According to DFT (LDA), CaMgRh₂C₂ (Fmmm, No. 69) (lattice parameters set to CaMgRh₂N₂ values) has a density of states within about 0.4 eV of the Fermi energy of 0.424 states/eV per atom.

According to LAK, MnGaSn (I4mm, No. 107) ((001) in-plane biaxial strain of +1.5%) has a net spin moment of 0.0 Bohr magnetons per atom.

According to DFT-HSE06, IrSnTe₄ (C2/m, No. 12) ([001] axis strained uniaxially by +1.5%) has a cell volume per atom of 28 Å^3/atom.

At the v2-sregTM level, BaHfP2 (R-3m) shows a density of states within about 0.2 eV of the Fermi energy of 0.160 states/eV per atom and a mean carrier speed at the Fermi energy of 4.961 10⁵ m/s.

At the DFT-r2SCAN level, TaIrSi (F4̄3m, No. 216) shows a cell volume per atom of 17 Å^3/atom. In experiments on TaIrSi (Pnma), the volume is 14.64 Å³/atom (diffraction).

At the SevenNet-0 (machine-learned potential) level, Mg3ZnSTe3 (Pmm2) shows a formation energy per atom of -0.9 eV atom⁻¹.

According to N12, CrTiSi₃C₅ (P3m1, No. 156) has a net spin moment of 0.2 Bohr magnetons per atom.

At the DFT-PBEsol level, BaHOBr (P63mc) shows a cell volume per atom of 23 Å^3/atom.

According to DFT-PBEsol, CsInBr₃ (Imm2, No. 44) (biaxially strained by -4.5% in the (001) plane, cell otherwise fixed) has an εs of 5.

According to DFT-HSE06, Ba₂SeH₂ (P3̄m1, No. 164) (8 GPa) has a calculated lowest direct band-gap energy E_dir of 2.819 eV.

According to DFT-PBEsol, Ga2CO (I-42d) has a calculated lowest direct band-gap energy E_dir of 1.639 eV.

According to B1WC, ordered Mg₀.₅Zn₀.₂₅Cd₀.₂₅Te (Pm, No. 6) ((001) in-plane biaxial strain of -2.4%) has a calculated lowest direct band-gap energy E_dir of 2.412 eV.